crystal & space group & system & method & remark & result & lab value \\
\hline
TaSnSe$_2$ & P6$_3$/mmc, #194 & - & r²SCAN & - & a 3.435 Å; lattice parameter c 18.47 Å; mass per unit volume 8.052 g/cm^3; average nearest-neighbor distance ⟨d$_{NN}$⟩ 2.679 Å & a = 3.42, c = 18.38 Å (powder X-ray diffraction) \\
BaB2O4 & R3c & - & GGA-PBEsol & without LO-TO splitting & highest-frequency Γ mode without LO–TO splitting 1519 cm^-1 & - \\
Cu$_7$Sb & Fm$\bar{3}$m, #225 & - & SevenNet-0 (machine-learned potential) & - & longitudinal acoustic velocity (polycrystalline average) 4.288 km/s; transverse sound velocity v$_t$ of the polycrystalline aggregate 1.864 km/s; elastic Debye temperature θ$_D$ 264.7 K & - \\
C$_{12}$H$_{10}$Se$_2$ & P2$_1$/c, #14 & - & BEEF-vdW & - & theoretical electronic band gap 2.1 eV & - \\
antifluorite magnesium germanide & - & - & HSE & - & atomic volume 22 Å3/atom & - \\
B3 beryllium telluride & - & -1.2% [110] uniaxial strain & r²SCAN & - & hole effective mass m$_h$* harmonically averaged over directions 0.293 m_e; E(ε) − E(0) 1.122 meV/atom; uniaxial stress (+ tensile, − compressive) -1.337 GPa & - \\
TiRh$_5$ & Cmmm, #65 & - & MACE-MPA-0 (machine-learned potential) & - & Hill shear modulus 122.2 GPa; E$_{Hill}$ 314.9 GPa; ν$_H$ 0.288; longitudinal acoustic velocity (polycrystalline average) 6.132 km/s; transverse sound velocity v$_t$ of the polycrystalline aggregate 3.345 km/s; elastic Debye temperature θ$_D$ 458.2 K & - \\
Mn$_2$Co$_3$PtNi$_2$ & Pmm2, #25 & - & PBEsol+DMFT & - & maximum dynamically screened moment of a d shell in the paramagnetic state 3.486 Bohr magnetons; largest instantaneous d-electron local moment 3.666 Bohr magnetons & - \\
CdSnCl6 & R-3 & - & r²SCAN & - & E$_f$ -1.2 eV per atom & - \\
tetragonal TaRu & - & - & r²SCAN & - & a 3.053 Å; lattice parameter c 3.385 Å; mass per unit volume 14.84 g/cm^3; average nearest-neighbor distance ⟨d$_{NN}$⟩ 2.743 Å & a = 3.02, c = 3.37 Å (diffraction), density 14.83 g/cm³ (L1_0) \\
Re$_3$Si & Fm$\bar{3}$m, #225 & - & LDA & - & elastic stiffness c44 55.29 GPa; ν$_H$ 0.430; longitudinal acoustic velocity (polycrystalline average) 4.827 km/s; transverse sound velocity v$_t$ of the polycrystalline aggregate 1.696 km/s; elastic Debye temperature θ$_D$ 239.7 K & - \\
LuAgS$_2$ & I4$_1$md, #109 & under 6 GPa pressure & HSE & doubtful: the result may have an error that comes from the set-up or the analysis & electron effective mass m* 0.36 m_e & - \\
C$_{10}$H$_5$Cl$_2$NO$_2$ & P$\bar{1}$, #2 & under 3 GPa pressure & mBJ & - & theoretical E$_g$ (direct) 3.195 eV & - \\
cesium hexachloroniobate(V) & R$\bar{3}$m, #166 & - & r²SCAN & doubtful & hole effective mass m$_h$* harmonically averaged over directions 2.102 m_e & - \\
CaAuGa$_6$ & P4/mmm, #123 & under 20 GPa pressure & vdW-DF & - & average DOS within approximately ±0.2 eV of the Fermi level 0.141 states/eV per atom & - \\
La$_2$Al$_2$Pb$_3$Ge & P3m1, #156 & +0.8% [11$\bar{2}$0] uniaxial strain & HSE & - & atomic volume 28 Å3/atom & - \\
MgCu$_2$TiSe$_4$ & I$\bar{4}$, #82 & lattice fixed to that of MgCu$_2$TiS$_4$ & HSE & - & theoretical E$_g$ (direct) 2.307 eV & - \\
La$_2$InGaC$_2$O$_2$ & P3m1, #156 & - & GGA-PBEsol & - & E$_f$ -1.1 eV per atom & - \\
Fe3N & P6322 & spins up-down-up-down & vdW-DF2 & - & magnetic moment 0.0 μ_B/atom & Fe3N (ε, P6322): saturation moment per atom 1.49 μB (298 K) \\
TiRhCoGa & F$\bar{4}$3m, #216 & - & HSE & not the ground state & bulk modulus B 180 GPa & - \\
InB$_7$P$_6$As$_2$ & P3m1, #156 & +0.8% equibiaxial strain in (0001) & rMS-RPBEl & - & theoretical electronic band gap 0.0 eV & - \\
indium bismuthide & P2/m, #10 & ordered P2/m structure with 42% unlike-atom pairs & r²SCAN & - & mass per unit volume 8.910 g/cm^3; average nearest-neighbor distance ⟨d$_{NN}$⟩ 3.132 Å; a 7.178 Å; b lattice parameter 5.588 Å; lattice parameter c 9.306 Å; conventional unit-cell parameter β 104.1 ° & - \\
MgLaPd$_2$ & R$\bar{3}$m, #166 & - & r2SCAN-L & - & average DOS within approximately ±0.2 eV of the Fermi level 0.452 states/eV per atom; average band velocity magnitude at E$_F$ 5.220 10⁵ m/s & - \\
PdCu & Pmmn, #59 & lattice fixed to that of PdAg & r²SCAN & - & average band velocity magnitude at E$_F$ 4.303 10⁵ m/s; Hill shear modulus 21.71 GPa; E$_{Hill}$ 57.30 GPa; ν$_H$ 0.320; longitudinal acoustic velocity (polycrystalline average) 3.047 km/s; transverse sound velocity v$_t$ of the polycrystalline aggregate 1.569 km/s & - \\
La$_2$RhPt$_3$Sn$_4$ & P$\bar{4}$m2, #115 & - & BLYP & - & atomic volume 25 Å3/atom & - \\
BaEu$_2$Cu$_6$Al$_3$ & C2/m, #12 & - & HSE12s & - & magnetic moment 1.3 μ_B/atom & - \\
Hf6Sn2As & P-62m & - & r2SCAN+SOC & - & average DOS within approximately ±0.2 eV of the Fermi level 0.388 states/eV per atom & - \\
Ti$_3$Ta$_7$ & C2/m, #12 & - & PET-MAD-S 1.6 (machine-learned potential) & - & lowest ω$_{opt}$(Γ) (< 0 if imaginary) 56.31 cm^-1 & - \\
SrBiO$_3$ & C2/m, #12 & - & HSE06+BSE & - & median of the energy distribution of optical transitions 3.579 eV & - \\
C$_5$H$_4$Br$_2$OS$_2$ & C2/c, #15 & under 2 GPa pressure & HSE06+D3(BJ) & - & theoretical E$_g$ (direct) 3.396 eV; hole effective mass m$_h$* harmonically averaged over directions 0.862 m_e & - \\
InSb3S2Te4 & Pm & - & SevenNet-0+D3(BJ) (machine-learned potential) & - & E$_f$ -0.2 eV per atom & - \\
LaLu$_2$Ni$_4$Zn$_2$ & C2/m, #12 & - & GGA-PBEsol & - & E$_f$ -0.4 eV per atom & - \\